cubic Mg2Ge / GGA-PBE / bulk modulus 50 GPa [experimental value: bulk modulus 54.6 GPa (single crystal, from measured single-crystal elastic constants)]